Simulation summary

MnNiAgGa (P4mm, tetragonal) by GGA-PBE → volume 14.1 Å³ per atom
SnSiGe2 (R3m, rhombohedral) by revTPSS → volume 25.1 Å³ per atom
GaAlAs2 (R3m, rhombohedral), biaxially strained by -0.8% in the (0001) plane by GFN1-xTB (tight binding) → volume 22.6 Å³ per atom
cubic tin monotelluride by optB88-vdW → volume 34.3 Å³ per atom [measured: volume = 31.11 Å³/atom (diffraction)]
AgGaTe2 (I-42d) by PET-OMat-S (machine-learned potential) → volume 31.7 Å³ per atom [measured: volume = 29.51 Å³/atom (diffraction)]
GeSiO4 (I41md), +1% biaxial strain in the (001) plane by PBE+D3(BJ) → volume 8.9 Å³ per atom
K4CuCrS4 (I222, orthorhombic), biaxially strained by +2% in the (001) plane by DFT-LDA → volume 24.2 Å³ per atom
WSnS4 (Imma, orthorhombic), under uniaxial strain of +0.5% in the [010] direction by GGA-PBEsol → volume 22.4 Å³ per atom
MnCoNi6 (P4/mmm, tetragonal), biaxially strained by +0.8% in the (001) plane by PET-OMat-S (machine-learned potential) → volume 11.1 Å³ per atom
Au5Cu3Sn8 (P-3m1, trigonal) by PET-OMat-S (machine-learned potential) → volume 22.2 Å³ per atom
Pt2Pd2GeSi (Cm, monoclinic) by r2SCAN+rVV10 → volume 15.8 Å³ per atom
V2SnSiH2 (Pmm2, orthorhombic) by PET-OMat-S (machine-learned potential) → volume 11.4 Å³ per atom
BiSb7Te12 (R3m, rhombohedral), biaxially strained by -1% in the (0001) plane by PBE+D3(BJ) → volume 31.4 Å³ per atom
face-centered cubic metallic silver by optB88-vdW → volume 17.6 Å³ per atom [measured: volume = 17.06 Å³/atom (diffraction)]
rock salt tin monoarsenide by GGA-PBE → volume 24.5 Å³ per atom
Mg10AlAs (Amm2, orthorhombic) by GGA-PBEsol → volume 21.2 Å³ per atom
Sr2TiSnO6 (P4/mmm, tetragonal) by GGA-PBE → volume 13.1 Å³ per atom
SiSn (P-3m1, trigonal) by GFN1-xTB (tight binding) → volume 26.4 Å³ per atom
GePb2O6 (C222, orthorhombic) by r²SCAN → volume 22.0 Å³ per atom
Zn2STe (P-4m2, tetragonal), biaxially strained by -0.75% in the (110) plane by rev-vdW-DF2 → volume 24.4 Å³ per atom
Hf2CSn MAX phase by PET-MAD-S 1.6 (machine-learned potential) → volume 17.3 Å³ per atom
TaRuGe (P4/nmm, tetragonal) by GGA-PBE → volume 16.2 Å³ per atom
AlB2-type holmium diboride, biaxially strained by -1% in the (0001) plane by MACE-MPA-0 (machine-learned potential) → volume 11.5 Å³ per atom [measured: unstrained HoB2 (P6/mmm): volume = 11.85 Å³/atom (diffraction)]
SnS2 (stannic sulfide) (I4/m, tetragonal), under uniaxial strain of -0.75% in the [001] direction by GGA-PBEsol → volume 26.5 Å³ per atom
B2 HfPt (Pm-3m) by r²SCAN → volume 18.1 Å³ per atom [measured: volume = 16.85 Å³/atom (diffraction)]
In2AlP2Sb (P3m1) by PET-OMat-S (machine-learned potential) → volume 27.3 Å³ per atom
ZrTa2C3 (Immm, orthorhombic) by GGA-PBE → volume 11.7 Å³ per atom
Ga2TeS (P4/mmm), at 2 GPa by PET-OMat-S (machine-learned potential) → volume 21.8 Å³ per atom
hexagonal La2O3 (P-3m1) by PET-OMat-S+D3(BJ) (machine-learned potential) → volume 16.2 Å³ per atom [measured: La2O3 (Ia-3): volume = 18.62 Å³/atom (diffraction)]
Y2In (P6_3/mmc, hexagonal) by PBE+rVV10L → volume 28.1 Å³ per atom [measured: volume = 28.26 Å³/atom (diffraction)]
NbTiRu2O8 (P2/m, monoclinic) by PET-MAD-S 1.6 (machine-learned potential) → volume 10.8 Å³ per atom
Tl2YAuCl6 (Fm-3m, cubic) by PET-MAD-S 1.6 (machine-learned potential) → volume 29.9 Å³ per atom